{"formula": "CaCoMnGe2", "sg": "#119", "xc": "mBEEF", "calculated electronic band gap [eV]": 0.0}
{"formula": "Sr2Ca2Ru4SiGe3", "sg": "I4mm", "xc": "MS-B86bl", "calculated electronic band gap [eV]": 0.0}
{"formula": "Rb3CuI2", "sg": "#71", "xc": "HSE03", "calculated electronic band gap [eV]": 2.5}
{"formula": "Cs3RbLi2P2", "sg": "#6", "case": "+3% uniaxial strain along [100], other dimensions held", "xc": "hybrid DFT (HSE06)", "calculated electronic band gap [eV]": 1.5}
{"formula": "NiAs-type barium oxide", "case": "started as P63/mmc", "measured": "BaO (phase not stated): band gap = 3.8 eV (123 to 303 K)", "xc": "DFT (r2SCAN)", "calculated electronic band gap [eV]": 2.9}
{"formula": "SrCa3Ge2O8", "sg": "#6", "xc": "MS0", "calculated electronic band gap [eV]": 3.3}
{"formula": "rock-salt magnesium sulfide", "sg": "#225", "xc": "DFT (r2SCAN)", "calculated electronic band gap [eV]": 3.4}
{"formula": "CaGaAlS4", "sg": "#63", "xc": "DD-r²SCANH", "calculated electronic band gap [eV]": 3.5}
{"formula": "Sn2CP4", "sg": "#41", "xc": "hybrid DFT (HSE06)", "calculated electronic band gap [eV]": 0.6}
{"formula": "Li2SnS3", "sg": "#44", "measured": "Li2SnS3 (C2/c): band gap = 2.38 eV", "xc": "DFT (PBEsol)", "calculated electronic band gap [eV]": 1.5}
{"formula": "hexagonal zinc telluride", "sg": "#186", "case": "-2.4% biaxial strain in the (10-10) plane", "measured": "ZnTe (P63mc): band gap = 2.3 eV (nanostructure, micro-photoluminescence of single nanowires at room temperature)", "xc": "DD-r²SCANH", "calculated electronic band gap [eV]": 2.5}
{"formula": "FrRbK2OBr2", "sg": "#107", "case": "on the lattice of FrRbK2OI2", "xc": "r²SCAN+D3(BJ)-ATM", "calculated electronic band gap [eV]": 1.4}
{"formula": "Ba4Zn2Sb3P", "sg": "Cm", "xc": "hybrid DFT (HSE06)", "calculated electronic band gap [eV]": 0.9}
{"formula": "BaTiN2", "sg": "P4/nmm", "xc": "RS-DDH", "calculated electronic band gap [eV]": 1.7}
{"formula": "VMoSe3Te", "sg": "#156", "xc": "HSE06+D3(BJ)", "calculated electronic band gap [eV]": 0.0}
{"formula": "L12 CrPt3", "sg": "Pm-3m", "case": "+1.5% biaxial strain in the (110) plane", "xc": "hybrid DFT (HSE06)", "calculated electronic band gap [eV]": 0.0}
{"formula": "BaIrNiCu", "sg": "#160", "case": "+1.6% biaxial strain in the (0001) plane, other dimensions held", "xc": "hybrid DFT (HSE06)", "calculated electronic band gap [eV]": 0.0}
{"formula": "La2Rh3Ni", "sg": "#166", "xc": "revTPSS", "calculated electronic band gap [eV]": 0.0}
{"formula": "LiYSeTe", "sg": "#160", "xc": "hybrid DFT (HSE06)", "calculated electronic band gap [eV]": 1.8}
{"formula": "HfPdNi2Ge2", "sg": "#99", "case": "+3% biaxial strain in the (001) plane", "xc": "WC", "calculated electronic band gap [eV]": 0.0}
{"formula": "WPd2Ag", "sg": "#123", "case": "+0.75% biaxial strain in the (001) plane", "xc": "DFT-LDA", "calculated electronic band gap [eV]": 0.0}
{"formula": "NaInHfF6", "sg": "#149", "xc": "DFT (r2SCAN)", "calculated electronic band gap [eV]": 4.6}
{"formula": "Ta2Cu", "sg": "#139", "case": "on the lattice of Ta2Pt", "xc": "hybrid DFT (HSE06)", "calculated electronic band gap [eV]": 0.0}
{"formula": "δ-lithium aluminate", "xc": "SCAN+rVV10", "calculated electronic band gap [eV]": 7.2}